Calculated properties

Fe5K2O8 [P-3, No. 147] | r2SCAN+U | computed bandgap 0.00 eV
corundum-type Mg4O9Ta2 [P-3c1, No. 165], start: r²SCAN | GW (G0W0@r2SCAN) | computed bandgap 6.94 eV
Br3Ca2Cl3V [P2/m, No. 10] | DFT-PBE | computed bandgap 1.60 eV
ClIPt [R-3m, No. 166] | DFT-HSE06 | computed bandgap 2.06 eV
B2BaGa2O7 [Cmcm, No. 63] | DFT-HSE06 | computed bandgap 5.99 eV
BeO5Se2 [C2/c, No. 15] | r2SCAN+rVV10 | computed bandgap 3.81 eV
Ag2BaGeS4 [I-42m, No. 121], start: HSE06 | GW (G0W0@HSE06) | computed bandgap 2.01 eV; vs lab value: band gap = 2.02 eV (powder, UV-Vis-NIR diffuse reflectance)
Cr2ISeTe [Pnma, No. 62] | DFT-r2SCAN | computed bandgap 0.06 eV
BrSeTa [P-1, No. 2] | DFT-HSE06 | computed bandgap 0.54 eV
AlHSe [P212121, No. 19] | r2SCAN+rVV10 | computed bandgap 3.16 eV
NaPt2Te [R-3m, No. 166] | DFT-r2SCAN | computed bandgap 0.00 eV
AgF7MgZn [P1, No. 1] | DFT-HSE06 | computed bandgap 2.96 eV
As2Mg2Sr [P-3m1, No. 164] | GW (G0W0@HSE06) | computed bandgap 2.51 eV
F5ScSr [P4/nmm, No. 129] | r2SCAN+rVV10 | computed bandgap 6.07 eV
NaSbSr [Pnma, No. 62] | r2SCAN+rVV10 | computed bandgap 1.51 eV
CaN2Th [I41/amd, No. 141] | DFT-HSE06 | computed bandgap 1.88 eV